Computed values

compound; symmetry; method; volume [Å³ per atom]; measured
nickeline (NiAs); P63/mmc; PBE; 14.6; volume = 14.07 Å³/atom (diffraction)
CsTlTiF6; P3m1; SevenNet-0 (machine-learned potential); 18.7; -
CsAlBr4; Pnma; PBE; 41.7; volume = 38.05 Å³/atom (293 K, diffraction)
TiFeSb; F-43m; MACE-MPA-0 (machine-learned potential); 17.4; -
Ni2GeSi; Pmn21; PBEsol; 12.5; -
Al10Sb5PAs4; P1; PBEsol; 25.6; -
LuBiV2O8; I-4; PET-OMat-S (machine-learned potential); 12.4; -
AgLiS; F-43m; SevenNet-0 (machine-learned potential); 18.5; -